First-principles data

1. In2Al5P3As4 (R3m, no. 160), Si-for-P substitution (SiP) (next to 4 Al), on 1 of 9 sublattice sites: DFT-r2SCAN theoretical maximum bandgap in the neighbourhood of the Fermi energy 1.495 eV, theoretical E_gap (HOMO-LUMO) 0.000 eV
2. Bi2Sb4Se4Te5 (P1, no. 1): B1WC theoretical maximum bandgap in the neighbourhood of the Fermi energy 0.541 eV, theoretical E_gap (HOMO-LUMO) 0.541 eV
3. K2Cu3Ge5O14 (P-1, no. 2), In-for-Ge substitution (InGe) (site 3 of 3), on 1 of 5 sublattice sites: HSEsol (remark: doubtful) theoretical maximum bandgap in the neighbourhood of the Fermi energy 1.114 eV
4. Li4NbFe3O12 (P2, no. 3): HSEsol (remark: not the ground state) theoretical maximum bandgap in the neighbourhood of the Fermi energy 1.102 eV, theoretical E_gap (HOMO-LUMO) 1.102 eV, largest atomic spin magnetic moment 2.691 Bohr magnetons
5. Bi4Si3O12 (I-43d): DFT-HSE06 theoretical maximum bandgap in the neighbourhood of the Fermi energy 5.375 eV, theoretical E_gap (HOMO-LUMO) 5.375 eV [lab value: optical gap = 4.35 eV (single crystal, transmission cut-off wavelength)]
6. monoclinic Ag2CO3, Zr-for-Ag substitution (ZrAg), on 1 of 12 sublattice sites: DFT-r2SCAN theoretical maximum bandgap in the neighbourhood of the Fermi energy 0.356 eV, theoretical E_gap (HOMO-LUMO) 0.000 eV [lab value: undoped Ag2CO3 (monoclinic, P21/m): band gap = 2.5 eV]
7. GaBPAs (R3m), under -1.2% of biaxial strain in the (0001) plane (on the ordered crystal's own axes): DFT-HSE06 theoretical maximum bandgap in the neighbourhood of the Fermi energy 1.253 eV, theoretical E_gap (HOMO-LUMO) 1.253 eV
8. ZrPtSSe3, Sn-for-Zr substitution (SnZr) in a sheet, on 1 of 6 sublattice sites: HISS+SOC theoretical maximum bandgap in the neighbourhood of the Fermi energy 1.617 eV, theoretical E_gap (HOMO-LUMO) 1.617 eV
9. Cu2SnBr6, neutral Cu-on-Sn antisite defect (CuSn) in a sheet, periodic cell with 36 atoms: GAM theoretical maximum bandgap in the neighbourhood of the Fermi energy 0.547 eV, theoretical E_gap (HOMO-LUMO) 0.000 eV
10. Zn7S6Te (R3m, no. 160), neutral Te-on-Zn antisite defect (TeZn) (site 7 of 7), periodic cell with 42 atoms: DFT-HSE06 theoretical maximum bandgap in the neighbourhood of the Fermi energy 1.169 eV, theoretical E_gap (HOMO-LUMO) 1.169 eV
11. Mn2CoO6, neutral O monovacancy (VO) (next to 1 Co and 2 Mn) in a sheet, periodic cell with 27 atoms: DFT-HSE06 (remark: not the ground state; doubtful: the cell's symmetry or starting geometry may have kept it from a lower structure) theoretical maximum bandgap in the neighbourhood of the Fermi energy 2.054 eV, theoretical E_gap (HOMO-LUMO) 2.054 eV
12. Cd2P2O7 (P-1, no. 2), neutral O monovacancy (VO) (site 5 of 7), periodic cell with 44 atoms: HSE12s+SOC theoretical maximum bandgap in the neighbourhood of the Fermi energy 3.957 eV, theoretical E_gap (HOMO-LUMO) 3.957 eV
13. Ag3VSe4 (P-43m, no. 215), neutral Se monovacancy (v_Se), periodic cell with 32 atoms: DFT-HSE06 theoretical maximum bandgap in the neighbourhood of the Fermi energy 1.580 eV, theoretical E_gap (HOMO-LUMO) 1.580 eV
14. Ba3SrNb2O9 (P-3m1, no. 164): HSE12s theoretical maximum bandgap in the neighbourhood of the Fermi energy 4.825 eV, theoretical E_gap (HOMO-LUMO) 4.825 eV
15. Mg2Cd2HgTe5 (C2, no. 5), neutral Te-on-Cd antisite defect (TeCd), periodic cell with 30 atoms: DFT-r2SCAN theoretical maximum bandgap in the neighbourhood of the Fermi energy 1.200 eV, theoretical E_gap (HOMO-LUMO) 1.200 eV
16. BaCaGe (Pnma, no. 62), Mg-for-Ca substitution (MgCa), on 1 of 8 sublattice sites: DFT (LDA) theoretical maximum bandgap in the neighbourhood of the Fermi energy 0.271 eV, theoretical E_gap (HOMO-LUMO) 0.271 eV
17. Bi2Se2ClI (P3m1), Te substituting for I, 1 in 4: r²SCAN+D3(BJ) theoretical maximum bandgap in the neighbourhood of the Fermi energy 0.766 eV, theoretical E_gap (HOMO-LUMO) 0.000 eV
18. Ba3CaTe4 (P2/c), Se substituting for Te (next to 4 Ba and 2 Ca), 4.17% Se: DFT-HSE06 theoretical maximum bandgap in the neighbourhood of the Fermi energy 2.304 eV, theoretical E_gap (HOMO-LUMO) 2.304 eV
19. CaHfSiO5 (C2/c, no. 15), Bi-for-Si substitution (BiSi), on 1 of 4 sublattice sites: DD-PBE0 (remark: doubtful) theoretical maximum bandgap in the neighbourhood of the Fermi energy 2.645 eV
20. Sb4O5Cl2 (P21/c), Te substituting for Cl, 1 in 8: DFT-HSE06 theoretical maximum bandgap in the neighbourhood of the Fermi energy 1.875 eV, theoretical E_gap (HOMO-LUMO) 0.994 eV, total magnetic moment per cell 1 Bohr magnetons, largest atomic spin magnetic moment 0.460 Bohr magnetons [lab value: undoped Sb4O5Cl2 (monoclinic, P21/c): band gap = 3.36 eV (powder, UV-vis diffuse reflectance)]
21. In7GaTe2Se6 (Pm, no. 6), neutral Se monovacancy (VSe) (site 1 of 6), periodic cell with 32 atoms: HSE06+D3(BJ) theoretical maximum bandgap in the neighbourhood of the Fermi energy 0.645 eV, theoretical E_gap (HOMO-LUMO) 0.645 eV
22. MgGaAlO4 (C2/m, no. 12): revPBE0 theoretical maximum bandgap in the neighbourhood of the Fermi energy 6.286 eV, theoretical E_gap (HOMO-LUMO) 6.286 eV
23. Cu3PSe4 (Pmn21), Ti substituting for P, 1 in 4: DFT-r2SCAN theoretical maximum bandgap in the neighbourhood of the Fermi energy 0.495 eV, theoretical E_gap (HOMO-LUMO) 0.000 eV [lab value: Cu3PSe4 (Pmn21): optical gap = 1.4 eV (at room temperature, by diffuse reflectance, on a powder)]
24. Ag2ZnSnS4 (I-42m), Pb substituting for Ag, 1 in 8: revTPSS theoretical maximum bandgap in the neighbourhood of the Fermi energy 0.496 eV, theoretical E_gap (HOMO-LUMO) 0.000 eV